First-principles data

* RbCuTe (P63/mmc): PET-OMat-S+D3(BJ) (machine-learned potential) lowest optical phonon frequency at Γ (imaginary shown as negative) 42.67 cm⁻¹, average lattice thermal conductivity at 300 K 2.512 W/(m·K), κ_L perpendicular to c at 300 K 3.129 W/(m·K), lattice contribution to the c-axis thermal conductivity at 300 K 1.278 W/(m·K), Tr(κ_L)/3 at 300 K with zero isotopic mass variance 2.541 W/(m·K)
* Cd5Hg3S8 (P3m1), -2% biaxial strain in the (0001) plane: r2SCAN meta-GGA (remark: without LO-TO splitting) highest optical phonon frequency at Γ 303 cm⁻¹
* NaAl2S3I (Cm): HSE06 hybrid DFT calculated minimum direct band gap 3.472 eV
* CsK2Br3 (P-3m1): SevenNet-l3i5 (machine-learned potential) V/N 41.8 A^3/atom
* LaOsH6 (R-3m): r2SCAN meta-GGA (remark: doubtful: the result may have an error that comes from the set-up or the analysis) maximum local spin moment 0.440 Bohr magnetons
* δ-GaSe, ε_[11-20] = +1%, uniaxial: CHGNet 0.3.0+D3(BJ) (machine-learned potential) V/N 23.9 A^3/atom; vs experimental value: unstrained GaSe (P63mc): volume = 24.41 Å³/atom (diffraction)
* K2LiAlH6 (Fm-3m), at 4.5 GPa: DFT (PBEsol) calculated minimum direct band gap 3.308 eV
* Mo7Ir (Pm-3): DFT-LDA V/N 15.0 A^3/atom
* RbTlI2O6 (Pm): DFT (PBEsol) reciprocal of the direction-averaged inverse hole effective mass 0.717 m₀, Hill shear modulus 16.42 GPa, Young's modulus (Voigt–Reuss–Hill average) 41.13 GPa, VRH Poisson's ratio 0.253, isotropic aggregate V_P 2.883 km/s
* Nb3Ru6Mn2Fe (Immm): r2SCAN meta-GGA mass per unit volume 9.890 g cm⁻³, mean NN distance 2.657 angstrom, cell length a 4.364 angstrom, lattice parameter b 6.175 angstrom, c-axis length 13.09 angstrom, average distance from Fe to its 8 nearest neighbors 2.649 angstrom
* Cd3ZnSe4 (P-4m2): DFT (PBEsol) θ_D^el 200.1 K
* RbHI2 (I4/mcm), same cell size and shape as CsHI2: r2SCAN meta-GGA mean NN distance 2.437 angstrom, ⟨d⟩ from the Rb site to its 8 NNs 3.979 angstrom
* MgZr2Al (P4/mmm): EAM (force field) lowest optical phonon frequency at Γ (imaginary shown as negative) 72.16 cm⁻¹
* Ge4RuP4 (P1), +3% biaxial strain parallel to (001), zero out-of-plane strain: HSE06 hybrid DFT lowest optical phonon frequency at Γ (imaginary shown as negative) 136.4 cm⁻¹
* TlSbF4 (C2), +1% biaxial strain in the (001) plane: r2SCAN meta-GGA V/N 19.7 A^3/atom; vs experimental value: unstrained TlSbF4 (P21/c): volume = 18.04 Å³/atom (diffraction)
* TaNbCo3Ag (R3m), same cell size and shape as TaNbCo3Cu: SevenNet-l3i5 (machine-learned potential) lowest optical phonon frequency at Γ (imaginary shown as negative) -46.26 cm⁻¹